Computed values

A (110) film of LaCN2F (about 13 Å thick (on the ordered crystal's own axes)) was studied in hybrid DFT (HSE06), where its electron affinity equals 1.89 eV.

Within hybrid DFT (HSE06), the (0001) surface plane of americium trichloride (AmCl3) (P63/m, No. 176) (4.1 Å slab) is found to have a net magnetic moment of 1.50 μB per atom.

Cu_i^0 in Al1 Ga1 Sb2 (R3m, No. 160) (32-atom simulation cell, with respect to the elemental phases) was studied in MS0 (remark: doubtful: it includes the strain energy of another functional's geometry), where its formation energy equals 1.70 eV.

Within SevenNet-l3i5 (machine-learned potential), Co2Pd3Ni2 (R3m) is found to have a bulk modulus of 191 GPa.

Within hybrid DFT (HSE06), Sb substituting for Te in Pb4SSe2Te (P2/m) (1 in 4) is found to have a calculated widest gap near the Fermi level of 0.322 eV and a calculated gap between filled and empty levels of 0.000 eV.

Ga_Mg^0 in Ga1 Mg2 Pt9 (P4/mmm, No. 123) (supercell size: 24 atoms) was studied in DFT (r2SCAN), where its mean outward shift of the defect site's first shell of neighbours equals -0.009 Å and its largest shift of a host atom equals 0.048 Å.

Ag1 Au1 Hf1(110) surface (P4/mmm, No. 123) (7.5 Å slab) was studied in SOGGA, where its density of states within about 0.2 eV of the Fermi level equals 0.626 states/eV per atom.

Within DFT (PBEsol), Li1 Rh1 S2 (P-3m1, No. 164) is found to have a bulk modulus of 76 GPa.

A neutral Te-on-Y antisite (next to 3 In, 2 Te and 10 Y) in Y10In3Te3 (P-62m) (32-atom cell, from the pure elements) was studied in BEEF-vdW (remark: doubtful: it includes the strain energy of another functional's geometry), where its formation energy equals 0.78 eV.

Ag_i^0 in Ag2 Al9 Cu1 (P-3, No. 147) (36-atom simulation cell, with respect to the elemental phases) was studied in DFT (PBEsol), where its formation energy equals 0.69 eV.

Vac_Au^0 (next to 8 Ag and 4 Au) in Ag4 Au5 In2 (Pbam, No. 55) (supercell size: 44 atoms) was studied in DFT (LDA), where its density of states within about 0.4 eV of the Fermi level equals 0.290 states/eV per atom.

In the lab, undoped GeO2 (rutile, P42/mnm) shows a band gap of 4.68 eV (10 K, optical absorption). Within hybrid DFT (HSE06), Ni_Ge in argutite (germanium oxide) (substituted fraction x = 1/16) (remark: doubtful) is found to have a calculated widest gap near the Fermi level of 2.357 eV.